{"formula": "MgScHf", "case": "(100) film, about 8 Å thick, with In for the outermost Mg", "xc": "hybrid DFT (HSE06)", "calculated band gap [eV]": 0.00}
{"formula": "MnCoAl2", "sg": "Fm-3m", "case": "neutral Al monovacancy, 32-atom cell, from the pure elements", "xc": "DFT (r2SCAN)", "defect formation energy [eV]": 1.03}
{"formula": "Ti4Co3", "sg": "P6_3/m", "case": "(0001) surface plane, 4.2 Å film", "xc": "vdW-DF-cx", "work function [eV]": 2.66}
{"formula": "BaIrCu", "sg": "C2/m", "case": "(100) surface plane, 5.3 Å film", "xc": "DFT-PBEsol", "work function [eV]": 2.43}
{"formula": "Pb2HgO2Cl2", "sg": "C2/m", "case": "(010) surface plane, 7.8 Å film", "xc": "DFT (r2SCAN)", "mean distance to the nearest neighbour [Å]": 2.360, "distance between the film's outermost nuclei [Å]": 5.818, "shortest distance between two atoms [Å]": 2.017}
{"formula": "SnSSe", "sg": "P6_3mc", "case": "neutral Se self-interstitial, 24-atom cell", "xc": "r2SCAN-L", "calculated widest gap near the Fermi level [eV]": 0.427, "calculated gap between filled and empty levels [eV]": 0.000, "experiment": "SnSSe (alloy, P-3m1): band gap 1.59 eV (nanostructure, diffuse reflectance)"}
{"formula": "ZrTiSe4", "sg": "P2/m", "case": "vanadium substitutional on Zr, 1 in 4", "xc": "r2SCAN+D3(BJ)", "substitution energy [eV]": 2.43}
{"formula": "CrPtNi3", "sg": "C2/m", "case": "(010) surface, 7.2 Å film", "xc": "hybrid DFT (HSE06)", "remark": "doubtful: it includes the strain energy of another functional's geometry", "surface energy [J/m²]": 2.31}
{"formula": "TiTaMnIr", "sg": "F-43m", "case": "(110) surface plane, 6.5 Å film", "xc": "rMS-RPBEl", "remark": "doubtful: it includes the strain energy of another functional's geometry", "surface energy [J/m²]": 2.38}
{"formula": "Hf2ZrSe6", "case": "neutral Se monovacancy (next to 2 Hf and 1 Zr) in a sheet, 27-atom cell", "xc": "hybrid DFT (HSE06)", "electron affinity [eV]": 4.59}
{"formula": "ScAgGa", "sg": "P-62m", "case": "(10-10) surface, 12.8 Å film", "xc": "DFT-PBEsol", "work function [eV]": 3.95}
{"formula": "lithium oxide", "sg": "P4_2/mnm", "case": "(001) surface plane, 9.2 Å film", "xc": "hybrid DFT (HSE06)", "mean distance to the nearest neighbour [Å]": 1.824, "distance between the film's outermost nuclei [Å]": 7.476, "shortest distance between two atoms [Å]": 1.741}